DFT results

tetragonal B1 Li1 S2 [No. 122]; DFT (PBE); ΔE$_{f}$ -0.80 eV/atom
ScInN2 [Pm]; DFT (PBE) (remark: doubtful: it includes the strain energy of another functional's geometry); ΔE$_{f}$ -0.77 eV/atom
orthorhombic Nb1 O4 Sc1 [No. 36]; SevenNet-0 (machine-learned potential); ΔE$_{f}$ -2.93 eV/atom
chalcopyrite AgGaSe2 [I-42d]; MACE-MPA-0 (machine-learned potential); ΔE$_{f}$ -0.47 eV/atom [observed: formation enthalpy = -239.4 kJ/mol, or -0.6203 eV/atom (298 K, EMF)]
cubic Pt1 Si1 [No. 216]; SevenNet-0 (machine-learned potential); ΔE$_{f}$ -0.31 eV/atom [observed: Pt1 Si1 (Pnma): formation enthalpy = -120 kJ/mol (298.15 K)]
tetragonal Cd1 Mg1 Te2 [No. 115]; revPBE; ΔE$_{f}$ -0.67 eV/atom
orthorhombic Al1 In2 Sb3 [No. 44]; DFT (r2SCAN); ΔE$_{f}$ -0.25 eV/atom
monoclinic Li2 Mn3 O8 Sn1 [No. 9]; PBE+U; ΔE$_{f}$ -2.11 eV/atom
monoclinic Al2 Ga4 N3 P1 Sb2 [No. 6]; DFT (PBEsol); ΔE$_{f}$ -0.22 eV/atom
SnSSe [P3m1], P3m1 order with 20% unlike pairs; DFT (LDA) (remark: doubtful: it includes the strain energy of another functional's geometry); ΔE$_{f}$ -0.39 eV/atom
tetragonal Mo1 N2 Ru2 Zr1 [No. 99]; DFT (PBE) (remark: doubtful: it includes the strain energy of another functional's geometry); ΔE$_{f}$ 0.24 eV/atom
trigonal C1 Hf2 N2 Zr1 [No. 164]; DFT (PBEsol) (remark: doubtful: it includes the strain energy of another functional's geometry); ΔE$_{f}$ -1.68 eV/atom
HfZr3Si4Se4 [I4mm]; DFT (r2SCAN); ΔE$_{f}$ -1.18 eV/atom
orthorhombic Co1 Cu2 Sn1 [No. 59]; PET-OMat-S (machine-learned potential); ΔE$_{f}$ 0.09 eV/atom
rhombohedral Al3 In2 Sb5 [No. 160]; revTPSS (remark: doubtful: it includes the strain energy of another functional's geometry); ΔE$_{f}$ -0.05 eV/atom
cubic I3 Pb1 Tl1 [No. 221]; MS2; ΔE$_{f}$ -0.55 eV/atom
monoclinic Ge2 Mg1 O4 Sn1 [No. 8]; DFT (LDA) (remark: doubtful: it includes the strain energy of another functional's geometry); ΔE$_{f}$ -1.62 eV/atom
NiCoPtAl3 [P4mm]; DFT (r2SCAN) (remark: doubtful: it includes the strain energy of another functional's geometry); ΔE$_{f}$ -0.73 eV/atom
NbW6 [Fmmm]; PET-OMat-S (machine-learned potential); ΔE$_{f}$ -0.02 eV/atom
trigonal C2 Hf1 Si1 [No. 156]; DFT (PBE); ΔE$_{f}$ -0.13 eV/atom
tetragonal Ag2 Al2 Li1 [No. 129]; SevenNet-l3i5 (machine-learned potential); ΔE$_{f}$ -0.06 eV/atom
delafossite AuAlO$_{2}$ [No. 166]; DFT (PBEsol); ΔE$_{f}$ -1.94 eV/atom
trigonal Al2 N1 P1 [No. 156]; PW91 (remark: doubtful: it includes the strain energy of another functional's geometry); ΔE$_{f}$ -0.82 eV/atom
orthorhombic Al2 B1 P3 [No. 20], C2-type ordering; PBE+D3(BJ) (remark: doubtful: it includes the strain energy of another functional's geometry); ΔE$_{f}$ -0.40 eV/atom